DFT results

zinc tin oxide (Zn₃SnO) (space group Pm3̄m) by DFT-PBEsol => volume 16 Å³ per atom
VRuPtPd intermetallic (space group Pmmm), on the lattice of TaRuPtPd by hybrid DFT (HSE06) => theoretical band gap 0.0 eV
MgAlInS4 (space group P222) by hybrid DFT (HSE06) => theoretical band gap 3.0 eV
BiFeB₂O₆ (space group R3̄) by PET-OMat-S (machine-learned potential) (remark: not the ground state) => bulk modulus 142 GPa
WRuCoNi (space group Pmmm), +2% biaxial strain in the (001) plane by rev-vdW-DF2 => density of states within about 0.2 eV of the Fermi level 0.806 states/eV per atom, mean Fermi velocity 2.609 10⁵ m/s, spin polarisation near the Fermi level -30.38 %, largest spin moment on one atom 0.552 μB
zinc-blende gallium nitride, -0.8% biaxial strain in the (001) plane by rMS-RPBEl => theoretical smallest direct gap 1.702 eV [expt.: unstrained GaN (zincblende, F-43m): band gap = 3.3 eV (0 K, direct)]
TaRhAgCu intermetallic (space group F4̄3m) by OFR2 => theoretical band gap 0.0 eV
titanium aluminum nitride (Ti₃AlN) (space group P4/mbm), on the lattice of Ti3GaN by DFT-PBEsol => mean distance to the nearest neighbour 2.173 Å, mean distance from the Al site to its 12 nearest neighbours 2.875 Å
Ga₂AlAsSb₂ (space group I4̄m2), -1% uniaxial strain along [110] by DFT-PBEsol (remark: without LO-TO splitting) => highest zone-center phonon frequency 272 cm⁻¹
hafnium zirconium platinum sulfide (Hf₂ZrPtS₈) (space group C2/m) by hybrid DFT (HSE06) => formation energy -1.4 eV per atom
Ti₂Pt₂GeSn (space group R3m) by DFT (LDA) => lowest optical phonon at the zone centre (negative if imaginary) 82.24 cm⁻¹
hafnium magnesium boride (HfMgB₄) (space group P6/mmm), 1 + 1 superlattice by HSE12s => theoretical band gap 0.0 eV
LiCdSb (space group P63mc) by DFT (r2SCAN) => volume 25 Å³ per atom
W₂Cu₃Zn intermetallic (space group P4/mmm), on the lattice of W2Ir3Zn by DFT (r2SCAN) => density of states within about 0.2 eV of the Fermi level 0.406 states/eV per atom, Drude plasma energy (mean over directions) 5.571 eV, Drude plasma energy (in the basal plane) 6.367 eV, Drude plasma energy (along c) 3.469 eV, resistivity times mean free path, ρλ (mean over directions) 10.82 10⁻¹⁶ Ω m², resistivity times mean free path, ρλ (in the basal plane) 8.450 10⁻¹⁶ Ω m²
Hg₃Cu intermetallic (space group I4/mmm) by PET-MAD-S 1.6 (machine-learned potential) => volume 20 Å³ per atom
manganese aluminum fluoride (MnAlF₅) (space group Immm), +2.4% biaxial strain in the (100) plane, other dimensions held by HSE06+BSE => binding energy of the lowest direct exciton 2.442 eV, refractive index at 589 nm with excitons 1.399
CuSiO₃ (copper metasilicate) (space group Pmma), -0.5% biaxial strain in the (001) plane by HSE06+D3(BJ) (remark: not the ground state) => volume 11 Å³ per atom [expt.: unstrained CuSiO3 (R-3): volume = 15.50 Å³/atom (diffraction)]
PtAuZn intermetallic (space group I4mm) by hybrid DFT (HSE06) => density of states within about 0.2 eV of the Fermi level 0.221 states/eV per atom, mean Fermi velocity 12.08 10⁵ m/s
CaWSe₂O₂ (space group I4₁) by DFT-PBEsol (remark: doubtful) => mean electronic relative permittivity 9.821, long-wavelength refractive index (mean over directions) 3.134
Nb₃CuAu₂Zn₆ intermetallic (space group Cmmm), -3.6% uniaxial strain along [010], other dimensions held by DFT-PBEsol (remark: doubtful) => energy relative to the unstrained cell 12.57 meV/atom
Y₃Au₃Ag₃Al₂Ga (space group Imm2), +3.6% uniaxial strain along [001] by DFT-PBEsol (remark: without LO-TO splitting) => highest zone-center phonon frequency 217 cm⁻¹
MgLaZn₂Ga intermetallic (space group I4̄m2) by DFT-PBEsol => resistivity times mean free path, ρλ (in the basal plane) 15.01 10⁻¹⁶ Ω m², resistivity times mean free path, ρλ (along c) 14.16 10⁻¹⁶ Ω m², Poisson's ratio (Hill average) 0.249, longitudinal speed of sound in a polycrystal 4.511 km/s, transverse speed of sound in a polycrystal 2.607 km/s, elastic Debye temperature 315.9 K
SrMgAl4 (space group P6/mmm), -1% uniaxial strain along [11-20] by hybrid DFT (HSE06) => volume 22 Å³ per atom
MgCu₂SiSeTe₃ (space group Cm), +2.25% biaxial strain in the (001) plane by r²SCAN+D4 => theoretical smallest direct gap 1.016 eV